Calculated properties

We ran DFT-PBE on tetragonal In2PAs (space group P-4m2) (+3% (001) biaxial strain) and found that its calculated Eg is 0.00 eV.
We ran r2SCAN+rVV10 on PbGeSSe (space group Pmn21) and found that its calculated Eg is 0.62 eV.
When rhombohedral RbSbF6 (space group R-3) (in the RbAsF6 lattice) is calculated with HSE06@PBE, the calculated Eg is 7.79 eV.
We ran DFT-PBEsol on CoNi3Ge4 (space group Pm) (-2% uniaxial strain along [001]) and found that its calculated Eg is 0.00 eV.
When monoclinic NbW2Mo3 (space group C2/m) (+1.6% (001) biaxial strain) is calculated with DFT (LDA), the calculated Eg is 0.00 eV.
When tetragonal TaTiAl2 (space group I4/mmm) is calculated with DFT-PBE, the calculated Eg is 0.00 eV.
When tetragonal BePbS2 (space group P4/mmm) is calculated with WC, the calculated Eg is 0.00 eV.
When monoclinic TiSiN2O (space group Cc) (+2.4% (010) biaxial strain) is calculated with DFT-r2SCAN, the calculated Eg is 2.66 eV.
In the lab, unstrained KBr (NaCl structure, Fm-3m) shows a band gap of 7.5 eV (approximate value). We ran DFT-r2SCAN on KBr (space group Fm-3m) (on the lattice of KCl) and found that its calculated Eg is 5.54 eV.
Experiment gives ZnSe0.5Te0.5 (alloy, F-43m) a band gap of 2.3 eV. When rhombohedral Zn2SeTe (space group R3m) is calculated with DFT-r2SCAN, the calculated Eg is 1.04 eV.
When CaPbPBr (space group Pmm2) is calculated with DFT-PBEsol, the calculated Eg is 0.00 eV.
We ran DFT-PBEsol on rhombohedral MoVC2 (space group R-3m) and found that its calculated Eg is 0.00 eV.
We ran DFT-HSE06 on monoclinic Sn2SiGe7C10 (space group C2) (applied [100]–[001] shear of +1.5%) and found that its calculated Eg is 2.13 eV.
We ran DFT-PBE on hexagonal AgIn4 (space group P-6m2) and found that its calculated Eg is 0.00 eV.
When monoclinic Ta3NbC4 (space group C2/m) (+1% strain along the [001] axis, no transverse cell relaxation) is calculated with DFT-r2SCAN, the calculated Eg is 0.00 eV.
When trigonal Ga4SeS3 (space group P3m1) (+0.75% (0001) biaxial strain) is calculated with PBE0@PBE, the calculated Eg is 2.67 eV.
When orthorhombic Y2GaSn2Sb (space group Amm2) is calculated with DFT-r2SCAN, the calculated Eg is 0.00 eV.
Experiment gives unstrained ZrTiO4 (alloy, Pbcn) a band gap of 3.65 eV (diffuse reflectance at room temperature). We ran DFT-HSE06 on tetragonal ZrTiO4 (space group I-4m2) (+2% biaxial strain in (001), no Poisson relaxation) and found that its calculated Eg is 3.69 eV.
When tetragonal Si2C3 (space group I-4m2) (applied [110]–[001] shear of +1.8%) is calculated with DFT-PBE, the calculated Eg is 1.16 eV.
In the lab, AlGa2N3 (alloy, P63mc) shows a band gap of 4.09 eV (film, photoluminescence peak). We ran WC on orthorhombic AlGa2N3 (space group Cmc21) (uniaxial [010] strain of +1.2%) and found that its calculated Eg is 2.58 eV.
When monoclinic SnSiO4 (space group P2) is calculated with r2SCAN0, the calculated Eg is 5.65 eV.
When La2ScIn9 (space group P-3m1) (+3% biaxial strain in the (0001) plane, other dimensions held) is calculated with WC, the calculated Eg is 0.00 eV.
We ran DFT-PBEsol on monoclinic Ir2WTiO8 (space group Pm) and found that its calculated Eg is 0.00 eV.
We ran DFT-PBE on tetragonal ZrTaIrZn (space group P4mm) and found that its calculated Eg is 0.00 eV.
When In0.75Ga0.25P (P63mc) is measured, the band gap is 1.6 eV (nanostructure, 10 K, photoluminescence assigned to band-to-band emission). We ran LAK on trigonal In3GaP4 (space group P3m1) (uniaxial [1-100] strain of +2%) and found that its calculated Eg is 0.99 eV.
We ran r2SCAN+rVV10 on orthorhombic CaSrHfSnO6 (space group Pmmm) and found that its calculated Eg is 4.41 eV.
We ran PBE0 on PBr3 (space group P63) (+0.5% biaxial strain in the (0001) plane) and found that its calculated Eg is 4.78 eV.
We ran DFT-PBEsol on PbCd2Te3 (space group Imm2) and found that its calculated Eg is 1.11 eV.
As measured, unstrained Sb2SeTe2 (R-3m) has a band gap of 0.34 eV (296 K, optical transmission). When tetradymite-type Sb2SeTe2 (-0.8% (0001) biaxial strain) is calculated with HSEsol (remark: doubtful: the step to a band edge, which was taken from another method's bands, may not hold here), the calculated Eg is 0.00 eV.
We ran DFT-r2SCAN on rhombohedral Cs2TiCl3Br3 (space group R3m) (3 GPa) and found that its calculated Eg is 1.80 eV.
When orthorhombic Co2Ni3Si10 (space group Immm) is calculated with DFT (LDA), the calculated Eg is 0.00 eV.
When rhombohedral InFe3O6 (space group R3) is calculated with PW91+U, the calculated Eg is 2.39 eV.